CuNi3Zn4 (I4/mmm, No. 139); DFT (PBEsol); volume: 11.7 Å³/atom
orthorhombic TiNiSi (Pnma, No. 62), +3% equibiaxial strain in (100); PET-MAD-S 1.6 (machine-learned potential); volume: 13.5 Å³/atom [observed: unstrained TiNiSi (Pnma): volume 13.19 Å³/atom (diffraction)]
CuPt-type InGaAs2, +1% [0001] uniaxial strain; DFT (PBEsol); volume: 25.7 Å³/atom
CaAl2Si2 (P-3m1), +2% biaxial strain in the (0001) plane; SevenNet-0 (machine-learned potential); volume: 21.7 Å³/atom [observed: unstrained CaAl2Si2 (P-3m1): volume 21.11 Å³/atom (diffraction)]